DFT results

According to DFT (r2SCAN), orthorhombic Ba2Nb2O5 (Cmcm) has a density ρ of 6.60 g/cc and a Fermi-level density of states of 0.25 per eV per atom.

At the r2SCAN+rVV10 level, trigonal Ru2P2S (P-3m1) shows a net spin moment of 0.00 μB/atom.

At the DFT (r2SCAN) level, monoclinic PdHf2O6 (C2/c) shows a net spin moment of 0.00 μB/atom.

At the r2SCAN+U level, rhombohedral Mg3MoO6 (R3) (spin polarisation off) shows a density ρ of 4.20 g/cc.

According to DFT (r2SCAN), orthorhombic Y2MoO5 (Pnma) has a mean atomic volume of 13.9 Å^3/atom.

According to DFT (r2SCAN), Ca2MoCu (Immm) (remark: the magnetic order is undecided) has a site magnetic moment (max.) of 0.09 μ_B, a spontaneous magnetization of 0.00 T and an abs(P(EF)) of 1 %.

According to DFT (r2SCAN), the (100) surface of YMnSiO5 (C2/c) has a VBM depth below vacuum of 5.75 eV.

At the r2SCAN+U level, TiV2O4 (Fmm2) shows a density ρ of 4.81 g/cc.

According to r2SCANh, monoclinic BaPbO2 (C2/c) has a calculated VBM–CBM gap of 2.75 eV.

According to DFT (r2SCAN), rhombohedral Ti2MoCrB8 (R3m) has a calculated VBM–CBM gap of 0.00 eV.

According to the RPA on the volume (on r2SCAN's orbitals), rhombohedral BiInO3 (R3c) has a V_RPA of 14.37 Å^3/atom. Measurements on BiInO3 (Pna21) find a volume of 13.99 Å³/atom (diffraction).

According to r2SCAN+rVV10, tetragonal YCuNiS4 (P4122) has a net spin moment of 0.00 μB/atom.

At the r2SCAN+rVV10 level, trigonal Hf2PNSe (P-3m1) shows a ΔEf of -1.60 eV/atom.

According to r2SCAN+rVV10, cubic PbGe3TeSe3 (Pm-3m) has a net spin moment of 0.00 μB/atom.

At the DFT-PBEsol level, tetragonal Ni9Ge (P4/mmm) shows a ΔEf of 0.00 eV/atom.

According to r2SCAN+U+rVV10, trigonal CoHfSnO6 (P321) has a site magnetic moment (max.) of 0.96 μ_B, a spontaneous magnetization of 0.00 T and an energetic preference for ferromagnetism over the lowest-lying alternative ordering of -6 meV per magnetic atom.

According to DFT (r2SCAN), hexagonal Mo3C2H (P-6m2) has a mean atomic volume of 9.8 Å^3/atom.

According to r2SCAN+rVV10, trigonal Bi2Mg8Te5 (P3m1) has a bulk modulus B of 37 GPa.

According to hybrid DFT (HSE06), trigonal La3Sc2AlO9 (P-3c1) has a calculated VBM–CBM gap of 6.05 eV.

According to DFT (r2SCAN), the (10-12) face of hexagonal Zr2Mn3Ge (P63/mmc) has an electron work function of 3.35 eV.

At the DFT (r2SCAN) level, zircon-type ScPO4 (I41/amd) shows a calculated VBM–CBM gap of 5.19 eV. Experimentally, ScPO4 (I41/amd) has an optical gap of 7.5 eV (powder, exciton peak in VUV luminescence excitation spectrum).

At the r2SCAN+U level, monoclinic LaCuO3 (C2/m) shows a net spin moment of 0.00 μB/atom.

According to DFT (r2SCAN), monoclinic NbO2F (Cc) has a density ρ of 4.03 g/cc, a decomposition energy (negative if stable) of 37 meV atom⁻¹ and a cohesive energy (E_coh) of 6.31 eV/atom. When NbO2F (Pm-3m) is measured, the density is 4 g/cm³.

At the DFT (r2SCAN) level, hexagonal LaTa7O19 (P-6c2) shows a net spin moment of 0.00 μB/atom.